Computed values

Q: What does DFT (r2SCAN) give for AuCu3-type UAl3?
A: The energy of the cheapest swap of two unlike atoms is 3.62 eV.

Q: What does DFT (r2SCAN) give for triclinic Pb15Zr16WO48 (P1)?
A: The energy of formation is -2.66 eV per atom.

Q: What does r²SCAN+rVV10 give for Y2Cu2Ag (Cmmm)?
A: The volume is 20.1 Å³ per atom.

Q: What does hybrid DFT (HSE06) give for monoclinic SrSeO4 (P21/c)?
A: The energy of formation is -1.74 eV per atom.
Experiment gives SrSeO4 (P21/c) a formation enthalpy of -1143 kJ/mol, or -1.974 eV/atom (298 K).

Task: estimate the DFT (r2SCAN) result for monoclinic Cr2P5O16 (P2/c).
Answer: density 2.77 g/cm³, energy above competing phases 1 meV/atom and cohesive energy 5.33 eV/atom

Q: What does DFT (r2SCAN) give for the cubic Ga15SbN16 (1 0 0) surface (Im-3m)?
A: The surface energy is 0.70 J/m².

Task: estimate the r²SCANh result for triclinic Hg8Zn7BeS16 (P1).
Answer: volume 22.1 Å³ per atom

Task: estimate the r²SCAN+U+rVV10 result for RbFeMo2O8 (P-3).
Answer: largest atomic moment 4.03 μB, magnetisation 0.00 T and lead of parallel spins over the best other order -3.3 meV per magnetic atom
In experiments on it, the ordered moment is 3.9 μB (for Fe, 2 K, neutron diffraction).

Q: What does DFT (r2SCAN) give for the tetragonal TbPd2Ge2 (1 0 3) surface (I4/mmm)?
A: The adsorption energy of H by r2SCAN is -0.03 eV, the adsorption energy of CO by r2SCAN is -0.783 eV and the adsorption energy of H less that of CO by r2SCAN is 0.75 eV.

Task: estimate the r²SCAN+U, without spin-orbit coupling, over all directions result for NdFeO3 perovskite.
Answer: mean electron mass 5.07 electron masses

Q: What does the study of a defect (r²SCAN+rVV10, against HSE06's band edges) give for Au on Al's site in Al2BiP (I-42d)?
A: The defect's formation energy in mid-gap, under the growth that favours it is 2.93 eV.

Task: estimate the DFT (r2SCAN) result for the triclinic Na4MnO4 (0 1 1) surface (P-1).
Answer: adsorption energy of whole H2 in r2SCAN -0.13 eV

Task: estimate the DFT (r2SCAN) result for orthorhombic Ca3Zn2Ge3 (Cmcm).
Answer: bulk modulus 58 GPa

Q: What does HSE06 with spin-orbit coupling where it matters, at 300 K give for orthorhombic Cd2BeO3 (Cmc21)?
A: The density-of-states mass of the electrons in HSE06 is 0.29 mₑ.

Q: What does DFT-PBEsol give for orthorhombic LaAuO3 (Pbcm)?
A: The energy of formation is -1.96 eV per atom.

Q: What does DFT (r2SCAN) give for trigonal LaMg6Ge2 (P-3m1)?
A: The volume is 22.2 Å³ per atom.

Q: What does DFT (r2SCAN) give for NbP (Fm-3m)?
A: The volume is 16.2 Å³ per atom.

Q: What does r²SCAN+rVV10 give for ZnBeO2 (Pna21)?
A: The energy of formation is -2.32 eV per atom.

Task: estimate the r²SCAN+rVV10 result for the (10-10) surface of SrGa5 (P6/mmm).
Answer: surface energy 0.69 J/m²

Task: estimate the hybrid DFT (HSE06) result for LN-type ZnSnO3.
Answer: theoretical least direct gap 3.21 eV
When it is measured, the band gap is 3.4 eV.

Q: What does r²SCAN+rVV10 give for Cs2SiS3 (C2/m)?
A: The net moment is 0.00 μB per atom.

Q: What does r²SCAN+rVV10 give for orthorhombic Rb2Te2 (Pbam)?
A: The shear modulus is 11 GPa and the Young's modulus is 27 GPa.

Task: estimate the r²SCAN+rVV10 result for olivine-type Er2ZnS4.
Answer: density 5.44 g/cm³ and energy above competing phases 20 meV/atom

Q: What does DFT (r2SCAN) give for chalcopyrite AgInTe2?
A: The bulk modulus is 42 GPa.
Experimentally, it has a bulk modulus of 29.6 GPa (chalcopyrite).